Simulation summary

| crystal | space group | system | method | result | lab value |
|---|---|---|---|---|---|
| dichromium tritelluride | P-31c | - | r2SCAN meta-GGA | ΔE_f -0.46 eV per atom | - |
| Sc3Pd2In3 | P-62m | - | r2SCAN meta-GGA | atomic volume 20.3 Å³ per atom | - |
| BaCu2Ga | R-3m | - | r2SCAN meta-GGA | atomic volume 22.4 Å³ per atom | - |
| TaMoB2 | Amm2 | - | the Boltzmann equation for a metal (r²SCAN, scaled by Ziman's formula, with PBEsol's spin-orbit correction) | r2SCAN Ziman electron-phonon resistivity at 77 K, SOC-corrected where applicable 1.45 uOhm cm | - |
| Sr2Zn3O5 | Amm2 | - | HSE06 hybrid DFT | net spin moment 0.00 μ_B/atom | - |
| vanadium aluminium carbide MAX phase | - | - | phonons alone in r²SCAN, at 300 K | conduction-electron mean free path at room temperature calculated with r2SCAN plus any correction for spin-orbit interaction 7.0 nm; phonon-limited electrical resistivity at room temperature 18.59 uOhm cm | resistivity 25 μΩ cm (300 K) |
| LaCuAl6 | P4/mmm | - | r2SCAN meta-GGA | r2SCAN resistivity of a square wire of width 8 nm at room temperature, including any spin-orbit correction 44.0 uOhm cm; electron transport relaxation time τ_tr at room temperature (Drude model, r2SCAN, incl. any SOC correction) 15.7 fs; r2SCAN Ziman electron-phonon resistivity at 77 K, SOC-corrected where applicable 3.59 uOhm cm; plasma energy ħω_p calculated with r2SCAN, including any SOC shift 3.69 eV; phonon-limited temperature coefficient of resistivity α (300 K) 0.372 % per K; ρ_max/ρ_min over directions (r2SCAN, SOC-corrected where applicable) 1.64 | - |
| Sb5Se5S2 | C2/m | (101) surface | r²SCAN+rVV10 | specific surface energy 0.28 J/m2 | - |